tetragonal CsPbBr₃ (I4/mcm) by DFT-HSE06 -> calculated smallest direct gap 2.546 eV
hexagonal ScPt₂Al₃ (P6/mmm) by PET-OMAD-S (machine-learned potential) -> lowest optical phonon at the zone centre (negative if imaginary) -111.8 cm⁻¹
Hf3Te2 (I4/mmm), +4.5% uniaxial strain along [100], other dimensions held by r²SCAN+D3(BJ) -> mean distance to the nearest neighbour 2.965 Å, shortest distance from Hf to its first shell of neighbours 2.961 Å, longest distance from Hf to its first shell of neighbours 3.848 Å
tetragonal Sn₂NbTe₂ (I4/mmm) by r²SCAN+D3(BJ) -> lowest optical phonon at the zone centre (negative if imaginary) 61.47 cm⁻¹
tetragonal NaLiCuPS₄ (I4̄) by DFT (LDA) -> mean electronic relative permittivity 5.915, long-wavelength refractive index (mean over directions) 2.432
BP (P42/mnm) by PET-OMat-S (machine-learned potential) (remark: without LO-TO splitting) -> highest zone-center phonon frequency 845 cm⁻¹ [experiment: BP (zinc blende, F-43m): highest zone-centre phonon 794 cm⁻¹ (300 K, Raman scattering)]
tetragonal GdTeSe₂O (P4/nmm) by DFT-HSE06 -> net magnetic moment 1.40 μB per atom
rhombohedral In₄Al₃P₇ (R3m) by r²SCAN+D3(BJ)-ATM+SOC -> calculated smallest direct gap 1.844 eV